First-principles data

r²SCAN+rVV10 gives NaTlF4 [P4/mmm] a G-modulus of 33 GPa and a modulus of elasticity of 86 GPa.

r²SCAN+rVV10 gives Mg3ZnBeTe5 [P1] a net magnetization of 0.00 μB per atom.

BEEF-vdW, on RPBE's structures predicts that the (001) surface of Ti2CuHg [P4/nmm] (slab: large) has an energy of adsorption Ead of fluorine at the BEEF-vdW level of 0.05 eV.

In the lab, HfMo2 (Fd-3m) shows a volume of 17.90 Å³/atom (diffraction). DFT (r2SCAN) predicts that HfMo2 [Fd-3m] has a mean atomic volume of 17.9 Å3/atom.